Simulation summary

LiAlSn2O6 [R3] by rigid-ion Morse (force field) (remark: without LO-TO splitting) → highest-frequency Γ mode without LO–TO splitting 811 cm⁻¹
ordered Cd0.5Zn0.5Te [P3m1, no. 156], +0.5% (0001) biaxial strain by bond-order (force field) (remark: without LO-TO splitting) → highest-frequency Γ mode without LO–TO splitting 224 cm⁻¹
Ca3Mg2 [P4/mbm, no. 127] by SevenNet-l3i5 (machine-learned potential) (remark: doubtful: it relaxed to a cell whose proportions differ from the given one's by over 8%; without LO-TO splitting) → highest-frequency Γ mode without LO–TO splitting 210 cm⁻¹
PtS2 [P-3m1], +1.6% biaxial strain in the (0001) plane, other dimensions held by r²SCAN+D3(BJ)-ATM (remark: doubtful: it relaxed to a cell whose proportions differ from the given one's by over 8%; without LO-TO splitting) → highest-frequency Γ mode without LO–TO splitting 335 cm⁻¹ [experiment: PtS2 (P-3m1): highest zone-centre phonon = 343 cm⁻¹ (film, Raman)]